Simulation summary

| Crystal | Symmetry | Case | Functional | Remark | Result | measured |
|---|---|---|---|---|---|---|
| Ni2Cl3Br | C2/m | 2D sheet, 2-layer slab | r2SCAN+rVV10 | - | conduction band minimum below the vacuum level 5.03 eV | - |
| Sc3AlN4 | C2/m | (010) surface plane, 7.7 Å thick film | HSEsol | - | conduction band minimum below the vacuum level 2.36 eV | - |
| NiCu2Al3 | P2/m | Co replacing Ni, 1 out of 4 | r²SCAN | - | D(E) averaged from about 0.4 eV below to about 0.4 eV above E_F 0.226 states/eV per atom | - |
| SnSiC2 | P-4m2 | B replacing C, 1 out of 16 | GGA-PBE | doubtful: the moment doesn't fit the electron count, so bands are partly filled on this k-mesh | total spin moment per cell 0.578 Bohr magnetons; largest atomic spin magnetic moment 0.088 Bohr magnetons | - |
| HfS2 | P63/mmc | sheet, 1 layer | GGA-PBEsol | - | ionization potential (IP) 7.04 eV | - |
| orthorhombic Ta3N5 | - | - | GGA-PBEsol | - | lattice parameter a 3.883 Å; lattice parameter b 10.22 Å; unit-cell parameter c 10.25 Å; density 10.01 g cm⁻³; mean NN distance 1.996 Å; minimum distance between any two atoms 1.950 Å | a = 3.886, b = 10.212, c = 10.262 Å (diffraction, on the paper's own axes), density = 9.85 g/cm³ |
| Ta2NbC3 | P-3m1 | (10-10) surface, 11.0 Å film | GGA-PBE | - | workfunction 4.20 eV | - |
| ZrPtS2Se2 | P3m1 | Br replacing S (next to 3 Zr), 1 out of 8 | r2SCAN+D3(BJ) | - | substitutional energy 0.27 eV | - |
| In2AlGaO6 | R3 | neutral Ga antisite on the In site (site 1 of 2), 40-atom supercell, elemental reference states | GGA-PBE | - | formation energy -0.72 eV | - |
| RbAu4In2 | I4/mcm | - | r²SCAN | doubtful | D(E) averaged from about 0.4 eV below to about 0.4 eV above E_F 0.313 states/eV per atom | - |
| Ge2PbC3 | - | 2D sheet, in-plane strain ε_xx = ε_yy = +1.2% | MS2 | doubtful | workfunction 4.23 eV | - |
| Pd6ZnHg | P-6m2 | - | PET-OMAD-S (machine-learned potential) | - | Hill-averaged shear modulus G_H 38.81 GPa; Hill-averaged Young's modulus 108.4 GPa; maximum zone-centre vibrational frequency of the computational cell 216.7 cm⁻¹; Pd3Zn–Pd3Hg mixing energy (P63/mmc endmembers as reference) 17.14 meV/atom; isotropic Poisson ratio (VRH) 0.396; polycrystalline P-wave velocity 4.243 km/s | - |
| LaRu2Si2 | I4/mmm | neutral Ru vacancy, 25-atom cell, from the pure elements | rev-vdW-DF2 | doubtful: it includes the strain energy of another functional's geometry | formation energy 2.31 eV | - |
| Rb2SnF6 | P-3m1 | (10-10) surface, 10.7 Å film | HSE | - | ionization potential (IP) 9.14 eV | - |
| MgZn4O5 | R3m | N substituting for O (site 4 of 5), 6.67% N | PBEsol+D3(BJ) | - | calculated width of the largest electronic gap close to E_F 0.985 eV; calculated HOMO-LUMO gap 0.000 eV | Zn0.8Mg0.2O (alloy, wurtzite, P63mc): optical gap = 3.75 eV (film, 300 K, nominal composition, Mg fraction 0.1725 by EDX, Tauc plot of absorption) |
| Y2O2Te | I4/mmm | (100) surface plane, 9.7 Å thick film | GGA-PBEsol | - | surface formation energy 1.33 J m⁻² | - |